formula	space group	system	method	remark	volume [Å³ per atom]	lab value
orthorhombic TaNbBi2	Pmm2, #25	-1% biaxial strain in the (010) plane	DFT (PBEsol)	-	22.2	-
gray As	R-3m	-	r2SCAN+D3(BJ)	-	21.6	volume = 21.33 Å³/atom (78 K, diffraction)
Hf2CAs	P63/mmc	-	HSE06 hybrid DFT	-	15.8	-
4Hb-TaS2	P63/mmc	+0.5% biaxial strain in the (0001) plane	optB88-vdW	-	19.6	unstrained TaS2 (Fmm2): volume = 35.06 Å³/atom (diffraction)
monoclinic SrZnAs	C2/m, #12	-	r2SCAN+SOC	-	25.3	-
cubic Cs2SrCdCl6	Fm-3m, #225	+0.8% biaxial strain in the (110) plane	PBEsol+D3	-	31.2	-
Ge2Si3C2	R3m	at 6 GPa	r2SCAN meta-GGA	-	14.3	-
tetragonal CsKH2I4	I422, #97	at 2 GPa	r2SCAN meta-GGA	-	33.9	-
orthorhombic TaNb2Ag6In3	Cmmm, #65	-	PET-OMAD-S (machine-learned potential)	doubtful: the cell isn't fully relaxed	18.0	-
hexagonal magnesium nitride (Mg3N2)	P6_3/mmc, #194	-2.25% biaxial strain in the (0001) plane	DFT (PBEsol)	-	12.1	-
SrSc2O4	Pnma	-	rigid-ion Morse (force field)	-	12.5	-
rhombohedral MgInAlO4	R3m, #160	-	DFT (PBEsol)	-	11.2	-
tetragonal Y2PtZn	P4/mmm, #123	-	HSE06 hybrid DFT	-	22.1	-
BaAu2P4	Fddd	-	DFT (PBEsol)	-	21.9	volume = 22.54 Å³/atom (293 K, diffraction)
monoclinic BaAs2Sb	C2/m, #12	-	r2SCAN meta-GGA	-	31.1	-
VFeSb	F-43m	-	MS-B86bl	-	15.8	-
cubic Nb3WO8	Pm-3m, #221	+2.4% uniaxial strain along [111]	r2SCAN meta-GGA	-	10.2	-
cubic Fr2MoCuI6	Fm-3m, #225	at 1 GPa	PBE0	not the ground state	37.1	-
hexagonal Ti3Ir2NiAl3	P-62m, #189	+3% biaxial strain in the (0001) plane	HSE06 hybrid DFT	-	15.2	-
Hf2S2SeTe	P3m1	-	r2SCAN+rVV10+SOC	-	25.0	-
tetragonal Ti5Co	P4/mmm, #123	-	PET-OMat-S (machine-learned potential)	-	15.8	-
Sr2WCO6	P-1	-	HISS	-	11.8	-
monoclinic Sc3Se2S2	C2/m, #12	-	HSE06 hybrid DFT	-	21.1	-
tetragonal rubidium aluminate (RbAlO2)	I-42d, #122	-	HSEsol	-	15.1	RbAlO2 (Fd-3m): volume = 15.47 Å³/atom (diffraction)